Cd3Te2S (Fdd2) by r2SCAN+rVV10 → mean atomic volume 31 Å³/atom
orthorhombic Ni₇Ge₄(1 1 2) slab (Imm2), NSP calculation by r²SCAN → surface energy σ 1.4 J/m^2
orthorhombic IrZr₃N(1 3 1) slab (Cmcm) by r²SCAN → surface energy σ 2.0 J/m^2
orthorhombic Al₄CuMn₃(1 1 2) slab (Pmmm) by r²SCAN → r²SCAN adsorption energy E_ads of molecularly adsorbed N₂ -0.25 eV
alpha-CaAlF5 (C2/c) by r²SCAN → mean atomic volume 13 Å³/atom [experiment: volume 13.09 Å³/atom (diffraction)]
hexagonal AgZr₅Sb₃ (P6₃/mcm) by r²SCAN → mean atomic volume 21 Å³/atom
hexagonal YMnO₃ (yttrium manganite) (P6₃cm) by r²SCAN → calculated lowest direct bandgap 0.99 eV [experiment: optical gap 1.28 eV (hexagonal, single crystal, 298 K, absorption edge)]
chalcopyrite zinc tin phosphide (I4̄2d) by r²SCAN → mean atomic volume 23 Å³/atom